hybrid DFT (HSE06) predicts that BaLaAl2Ge2 [P-3m1] has a density of states within about 0.4 eV of the Fermi level of 0.363 states/eV per atom.
BEEF-vdW predicts that NbCu2Al [P4/mmm] has a density of states within about 0.4 eV of the Fermi level of 0.553 states/eV per atom.
hybrid DFT (HSE06) predicts that a neutral Ca-on-Ni antisite (site 2 of 4) in Ca3YNi8 [Cm] (36-atom supercell) has a density of states within about 0.4 eV of the Fermi level of 0.467 states/eV per atom.
DFT (r2SCAN) predicts that a neutral Si monovacancy in Ge6SiC [R3m] (32-atom supercell) has a density of states within about 0.4 eV of the Fermi level of 0.122 states/eV per atom.
OFR2 gives a Hg-on-Zn substitution in VNi2Zn [P4/mmm] (site fraction 1/8) a density of states within about 0.4 eV of the Fermi level of 0.735 states/eV per atom.
hybrid DFT (HSE06) gives YIn3Te4 [R-3m] a density of states within about 0.4 eV of the Fermi level of 0.217 states/eV per atom.
hybrid DFT (HSE06) gives a Sc-on-Fe substitution (site 1 of 2) in Fe3O4 [Amm2] (site fraction 1/18) a density of states within about 0.4 eV of the Fermi level of 0.018 states/eV per atom, a net spin moment of the cell of 5 μB and a largest spin moment on one atom of 4.101 μB.
r2SCAN+D3(BJ) predicts that an As-on-Se substitution in TaW3S6Se2 [Pmm2] (site fraction 1/4) has a density of states within about 0.4 eV of the Fermi level of 0.247 states/eV per atom.
HISS gives a neutral Sr-on-Ba antisite (next to 3 Ba, 12 Mg and 1 Sr) in Ba3SrMg8 [P3m1] (36-atom supercell) a density of states within about 0.4 eV of the Fermi level of 0.650 states/eV per atom.
DFT-PBEsol gives a K-on-Sr substitution in SrSi2 [R-3m] (site fraction 1/8) a density of states within about 0.4 eV of the Fermi level of 0.218 states/eV per atom.
hybrid DFT (HSE06) gives MoPt2Si3 [Pmc2_1] a density of states within about 0.4 eV of the Fermi level of 0.154 states/eV per atom.
hybrid DFT (HSE06) gives Nb5Si3 [Fmmm] a density of states within about 0.4 eV of the Fermi level of 0.313 states/eV per atom.
DFT-PBEsol predicts that a neutral N interstitial defect in Mg3Pd12Ga [P4/mmm] (32-atom supercell) has a density of states within about 0.4 eV of the Fermi level of 0.745 states/eV per atom.
r2SCAN+D3(BJ) gives a neutral Si monovacancy (site 2 of 3) in NbTi3Si3Ge [Pm] (32-atom supercell) a density of states within about 0.4 eV of the Fermi level of 0.600 states/eV per atom.
DFT-PBEsol predicts that a neutral Y-on-Co antisite (next to 1 Co) in Y3Co3In [Cmcm] (42-atom cell) has a density of states within about 0.4 eV of the Fermi level of 0.946 states/eV per atom, a spin polarisation near the Fermi level of -7.02 %, a net spin moment of the cell of 4 μB and a largest spin moment on one atom of 0.617 μB.
HSEsol predicts that Co8NiAg [P3m1] has a density of states within about 0.4 eV of the Fermi level of 0.238 states/eV per atom, a spin polarisation near the Fermi level of -9.37 % and a largest spin moment on one atom of 2.195 μB.
DFT (r2SCAN) predicts that a Mo-on-Nb substitution (site 1 of 5) in Nb14VPt [P4/mmm] (site fraction 1/28) has a density of states within about 0.4 eV of the Fermi level of 1.031 states/eV per atom.
DFT-PBEsol predicts that a neutral La-on-Co antisite (6-fold site) in La3Co2In4 [P3] (27-atom cell) has a density of states within about 0.4 eV of the Fermi level of 0.781 states/eV per atom.
r2SCAN+rVV10 gives a Pd-on-Ni substitution (site 3 of 3) in Pt6Ni5P [Immm] (6.67% Pd doping) a density of states within about 0.4 eV of the Fermi level of 0.874 states/eV per atom, a spin polarisation near the Fermi level of -57.59 %, a net spin moment of the cell of 16.16 μB and a largest spin moment on one atom of 1.088 μB.
DFT-PBEsol predicts that Mg3RuZn8 [P3m1] has a density of states within about 0.4 eV of the Fermi level of 0.249 states/eV per atom.
DFT (r2SCAN) predicts that Heusler MnCo2Si has a density of states within about 0.4 eV of the Fermi level of 0.297 states/eV per atom, a spin polarisation near the Fermi level of 87.70 % and a largest spin moment on one atom of 3.151 μB. Measurements on it find an ordered moment of 3.6 μB (L21, for Mn).
rMS-RPBEl predicts that ThCr2Si2-type LaCo2Si2 has a density of states within about 0.4 eV of the Fermi level of 0.669 states/eV per atom.
DFT (r2SCAN) gives a neutral Ru monovacancy in Mo5RuPtAl [Pmm2] (32-atom supercell) a density of states within about 0.4 eV of the Fermi level of 0.643 states/eV per atom.
hybrid DFT (HSE06) predicts that Sr3Zn8Ga3 [C2/m] has a density of states within about 0.4 eV of the Fermi level of 0.342 states/eV per atom.
hybrid DFT (HSE06) predicts that Zr5Pb3Sb [P63/mcm] has a density of states within about 0.4 eV of the Fermi level of 0.377 states/eV per atom.
mBEEF predicts that FeB [Cmcm] has a density of states within about 0.4 eV of the Fermi level of 0.483 states/eV per atom, a spin polarisation near the Fermi level of -47.28 % and a largest spin moment on one atom of 1.967 μB. When FeB (Pnma) is measured, the ordered moment is 1.1 μB (for Fe, 4 K, magnetisation).
r2SCAN+SOC predicts that Ba2IrPtGe [P4/nmm] has a density of states within about 0.4 eV of the Fermi level of 0.395 states/eV per atom.
DFT-PBEsol gives Ta7Rh6 [R-3m] a density of states within about 0.4 eV of the Fermi level of 0.837 states/eV per atom, a shear modulus (Hill average) of 120.0 GPa, a Young's modulus (Hill average) of 312.1 GPa, an elastic constant C11 of 453.9 GPa, an elastic constant C12 of 152.5 GPa and an elastic constant C13 of 166.6 GPa.
hybrid DFT (HSE06) gives Sn6Sb2TeSe3 [P-1] a density of states within about 0.4 eV of the Fermi level of 0.403 states/eV per atom.
DFT-PBEsol predicts that In substituting for Zn in Sc3ZnN2 [P63/mmc] (1 in 8) has a density of states within about 0.4 eV of the Fermi level of 0.495 states/eV per atom.
DFT-PBEsol gives a Si-on-Ga substitution in Co2Ga2Ge [P-3m1] (site fraction 1/12) a density of states within about 0.4 eV of the Fermi level of 0.594 states/eV per atom.
HISS predicts that a neutral Zr-on-Pd antisite (site 4 of 4) in Zr2Pd9Ge [P4/mmm] (24-atom supercell) has a density of states within about 0.4 eV of the Fermi level of 0.258 states/eV per atom.